{"compound": "AgRhS2", "space_group": "R-3m", "method": "r2SCAN meta-GGA", "calculated bandgap [eV]": 0.91}
{"compound": "MnPt3", "space_group": "I4/mmm", "method": "DFT (PBEsol)", "electronic mean free path λ at T = 300 K weighted by contribution to the current [nm]": 8.1, "unsigned degree of spin polarization of the electric current [%]": 0.0}
{"compound": "K2Se3", "space_group": "Cmc21", "system": "at 300 K", "method": "r2SCAN+rVV10", "phonon frequency at 50% of cumulative κ_lat (grain size 100 nm) [1/cm]": 36, "phonon frequency at 90% of cumulative κ_lat (grain size 100 nm) [1/cm]": 78}
{"compound": "PtCu3", "space_group": "Pm-3m", "method": "r2SCAN meta-GGA", "free-carrier plasma frequency [eV]": 6.8, "rms Fermi velocity [×10⁶ m/s]": 0.74, "Allen–Dynes logarithmically averaged phonon energy [meV]": 15, "Allen–Dynes root-mean-square phonon frequency ω2 [meV]": 19, "Eliashberg function moment 2∫ω α²F(ω) dω [meV²]": 47, "median phonon energy weighted by α²F(ω)/ω [meV]": 17}
{"compound": "La2AuP2O", "space_group": "C2/m", "method": "r2SCAN with spin–orbit coupling", "remark": "The undoped crystal's own electrons and holes change the coefficient by 10 μV/K or more up to 10¹⁹ per cm³ at 300 K, up to 10²⁰ at 600 K and up to 10²⁰ at 900 K, and the second set's often at heavier doping and lower temperature too. Those values, of which some even have their sign reversed, hang on the gap, and on giving electrons and holes the same relaxation time. r2SCAN usually makes a gap too narrow. HSE06 gives these bands a gap of 0.18 eV", "thermoelectric power of the undoped crystal along its lowest-resistivity direction at 300 K [μV/K]": -145, "thermoelectric power of the undoped crystal along its lowest-resistivity direction at 600 K [μV/K]": 90, "thermoelectric power of the undoped crystal along its lowest-resistivity direction at 900 K [μV/K]": 86, "Seebeck coefficient α without doping (second most conductive axis, T = 300 K) [μV/K]": 102, "Seebeck coefficient α without doping (second most conductive axis, T = 600 K) [μV/K]": -114, "Seebeck coefficient α without doping (second most conductive axis, T = 900 K) [μV/K]": -92}
{"compound": "CoSn2O5", "space_group": "Cmcm", "system": "at 300 K", "method": "r2SCAN+U", "median mean free path of heat-carrying phonons [nm]": 56, "median heat-carrier speed [km/s]": 3.0, "median heat-carrier lifetime [ps]": 14}
{"compound": "La3Au3Sb4", "space_group": "I-43d", "method": "r2SCAN+rVV10 and r2SCAN", "remark": "signs depend on the cell's orientation", "d14 [pC/N]": -10.1}
{"compound": "CuGaSeS", "space_group": "Cc", "method": "r2SCAN meta-GGA", "maximum phonon wavenumber [1/cm]": 367, "maximum longitudinal phonon frequency at the Gamma point [1/cm]": 367, "average phonon frequency ⟨ω⟩ [1/cm]": 186, "Debye characteristic temperature from the first moment of the phonon spectrum [K]": 356, "largest phonon DOS gap [1/cm]": 26, "ZPE [meV/atom]": 34.5}
{"compound": "Ba3SnTeS4", "space_group": "Cmcm", "system": "electrons", "method": "r2SCAN with spin–orbit coupling", "maximum power factor per unit relaxation time (PF/τ) at 300 K [×10¹⁰ W/(m K² s)]": 4.8, "maximum power factor per unit relaxation time (PF/τ) at 600 K [×10¹⁰ W/(m K² s)]": 13, "maximum power factor per unit relaxation time (PF/τ) at 900 K [×10¹⁰ W/(m K² s)]": 21}
{"compound": "IrN2", "space_group": "P21/c", "method": "r2SCAN meta-GGA", "maximum polar LO phonon wavenumber [1/cm]": 860}
{"compound": "K4P3", "space_group": "Cmcm", "system": "n-type conduction", "method": "r2SCAN with spin–orbit coupling", "remark": "The undoped crystal's own electrons and holes change the coefficient by 10 μV/K or more up to 10²⁰ per cm³ at 300 K, up to 10²¹ at 600 K and up to 10²¹ at 900 K, and the second set's often at heavier doping and lower temperature too. Those values, of which some even have their sign reversed, hang on the overlap, and on giving electrons and holes the same relaxation time. r2SCAN can close a real gap. HSE06 gives these bands no gap", "S at carrier concentration 1e+18 cm⁻³ and T = 900 K [μV/K]": 3, "S at carrier concentration 1e+19 cm⁻³ and T = 900 K [μV/K]": 3, "S at carrier concentration 1e+20 cm⁻³ and T = 900 K [μV/K]": 4, "S at carrier concentration 1e+21 cm⁻³ and T = 900 K [μV/K]": 12}
{"compound": "YScIn6", "space_group": "P4/mmm", "method": "r2SCAN meta-GGA", "intrinsic resistivity at 300 K [μΩ cm]": 15.0}
{"compound": "BSeF", "space_group": "R3m", "method": "r2SCAN meta-GGA", "remark": "signs depend on the cell's orientation", "NLO coefficient d33 [pm/V]": -2.58, "NLO coefficient d31 [pm/V]": -2.40, "NLO coefficient d22 [pm/V]": -0.03}
{"compound": "mohite (Cu2SnS3)", "system": "n-type conduction", "method": "r2SCAN with spin–orbit coupling", "remark": "The undoped crystal's own electrons and holes change the coefficient by 10 μV/K or more up to 10¹⁸ per cm³ at 300 K, up to 10¹⁹ at 600 K and up to 10²⁰ at 900 K, and the second set's often at heavier doping and lower temperature too. Those values hang on the gap, and on giving electrons and holes the same relaxation time. r2SCAN usually makes a gap too narrow. HSE06 gives these bands a gap of 0.57 eV", "S at carrier concentration 1e+18 cm⁻³ and T = 600 K [μV/K]": -23, "S at carrier concentration 1e+19 cm⁻³ and T = 600 K [μV/K]": -55, "S at carrier concentration 1e+20 cm⁻³ and T = 600 K [μV/K]": -99}
{"compound": "Sr2CaO3", "space_group": "P-3m1", "method": "r2SCAN meta-GGA", "Fröhlich-model mass m* of valence-band holes [m_0]": 1.7, "electron effective mass in the Fröhlich model [m_0]": 0.57}
{"compound": "ordered CdSe0.5S0.5", "space_group": "I-42d", "system": "at 300 K", "method": "r2SCAN+rVV10", "frequency at 50% cumulative lattice thermal conductivity [1/cm]": 28, "frequency at 90% cumulative lattice thermal conductivity [1/cm]": 58}
{"compound": "alpha-MoTe2", "system": "n-type conduction", "method": "r2SCAN with spin–orbit coupling", "remark": "The undoped crystal's own electrons and holes change the coefficient by 10 μV/K or more up to 10¹⁹ per cm³ at 900 K, and the second set's often at heavier doping and lower temperature too. Those values hang on the gap, and on giving electrons and holes the same relaxation time. r2SCAN usually makes a gap too narrow. HSE06 gives these bands a gap of 1.15 eV", "maximum power factor per unit relaxation time (PF/τ) at 300 K [×10¹⁰ W/(m K² s)]": 26, "maximum power factor per unit relaxation time (PF/τ) at 600 K [×10¹⁰ W/(m K² s)]": 60, "maximum power factor per unit relaxation time (PF/τ) at 900 K [×10¹⁰ W/(m K² s)]": 80}
{"compound": "V2O3F", "space_group": "Amm2", "system": "at 300 K", "method": "r2SCAN+U", "median speed of the phonons responsible for heat conduction along the easiest heat-flow direction [km/s]": 3.5, "median lifetime of heat-carrying phonons along the direction of highest thermal conductivity [ps]": 4.7}
{"compound": "AlB2-type TaB2", "space_group": "P6/mmm", "method": "r2SCAN meta-GGA", "atomic volume [A^3/atom]": 9.1, "observed": "volume = 8.90 Å³/atom (diffraction)"}
{"compound": "Ag2In2SiSe6", "space_group": "Cc", "method": "r2SCAN+rVV10 and r2SCAN", "stiffness coefficient c44 [GPa]": 16.8, "stiffness coefficient c55 [GPa]": 18.1, "stiffness coefficient c66 [GPa]": 17.1, "stiffness coefficient c15 [GPa]": -1.7, "stiffness coefficient c25 [GPa]": 0.0, "stiffness coefficient c35 [GPa]": -1.7}
{"compound": "BaHg2O2Cl2", "space_group": "P4/mbm", "method": "r2SCAN meta-GGA", "average LO phonon energy [meV]": 26}
{"compound": "Ca3Al2P4", "space_group": "C2/c", "system": "holes", "method": "r2SCAN with spin–orbit coupling", "maximum power factor per unit relaxation time (PF/τ) at 300 K [×10¹⁰ W/(m K² s)]": 3.4, "maximum power factor per unit relaxation time (PF/τ) at 600 K [×10¹⁰ W/(m K² s)]": 8.8, "maximum power factor per unit relaxation time (PF/τ) at 900 K [×10¹⁰ W/(m K² s)]": 15}
{"compound": "NaCuZrS3", "space_group": "Cmcm", "method": "HSE06 with spin–orbit coupling", "intrinsic σ/τ at 900 K [×10¹⁸ per Ω m s]": 0.0021}
{"compound": "Ba3GaS4Cl", "space_group": "Pnma", "method": "r2SCAN+rVV10", "root mean square displacement (RMSD) of Ba along the crystallographic a axis at 298 K [angstrom]": 0.114, "rms displacement u_rms of Ba along [010] at T = 298 K [angstrom]": 0.102, "rms displacement of Ba along c at 298 K [angstrom]": 0.117, "root mean square displacement (RMSD) of Ga along the crystallographic a axis at 298 K [angstrom]": 0.100, "rms displacement u_rms of Ga along [010] at T = 298 K [angstrom]": 0.088, "rms displacement of Ga along c at 298 K [angstrom]": 0.093}
{"compound": "alpha-CoC4N6", "method": "r2SCAN meta-GGA", "remark": "without LO-TO splitting", "maximum zone-center phonon frequency (no LO-TO splitting) [1/cm]": 2332}
{"compound": "hexagonal Li3Sb", "method": "r2SCAN meta-GGA", "centre of the most intense infrared absorption band [1/cm]": 216, "intensity of the strongest IR band [km/mol]": 584, "IR intensity summed over all modes [km/mol]": 1163, "maximum polar LO phonon wavenumber [1/cm]": 410}
{"compound": "Hf2V3Co", "space_group": "R-3m", "method": "r2SCAN meta-GGA", "Drude plasma frequency in the a direction [eV]": 2.6, "c-axis plasma frequency [eV]": 3.0}
{"compound": "Ag5(PO4)Se", "space_group": "P4/nmm", "method": "r2SCAN meta-GGA", "rms displacement of Ag along c at 298 K [angstrom]": 0.119, "298 K rms displacement ⟨u_⊥c²⟩^(1/2) of silver atoms [angstrom]": 0.140, "rms displacement of P along c at 298 K [angstrom]": 0.101, "298 K rms displacement ⟨u_⊥c²⟩^(1/2) of phosphorus atoms [angstrom]": 0.086, "rms displacement of O along c at 298 K [angstrom]": 0.121, "298 K rms displacement ⟨u_⊥c²⟩^(1/2) of oxygen atoms [angstrom]": 0.106}
{"compound": "Zn2SnGeP4", "space_group": "I-4", "method": "HSE06 hybrid DFT", "high-frequency dielectric constant": 9.72, "refr. index": 3.12, "Δn": 0.024, "normal-incidence reflectivity from ε∞": 0.265, "electronic part of the polarisability (αel) [Å³ per formula unit]": 30.2}
{"compound": "LiB(OH)4", "space_group": "Pbca", "method": "r2SCAN meta-GGA", "maximum phonon wavenumber [1/cm]": 3623, "maximum longitudinal phonon frequency at the Gamma point [1/cm]": 3623, "average phonon frequency ⟨ω⟩ [1/cm]": 1019, "Debye characteristic temperature from the first moment of the phonon spectrum [K]": 1955, "largest phonon DOS gap [1/cm]": 1898, "ZPE [meV/atom]": 189.5}
{"compound": "Hg2ZnS3", "space_group": "P3m1", "method": "r2SCAN meta-GGA", "high-frequency dielectric constant": 8.47, "phonon contribution to the static permittivity": 8.21, "refr. index": 2.91, "Δn": 0.024, "normal-incidence reflectivity from ε∞": 0.239, "electronic part of the polarisability (αel) [Å³ per formula unit]": 24.3}
{"compound": "Ag2MgSnTe4", "space_group": "I-4", "system": "holes", "method": "HSE06 with spin–orbit coupling", "S at carrier concentration 1e+18 cm⁻³ and T = 600 K [μV/K]": 560, "S at carrier concentration 1e+19 cm⁻³ and T = 600 K [μV/K]": 364, "S at carrier concentration 1e+20 cm⁻³ and T = 600 K [μV/K]": 185, "S at carrier concentration 1e+21 cm⁻³ and T = 600 K [μV/K]": 68}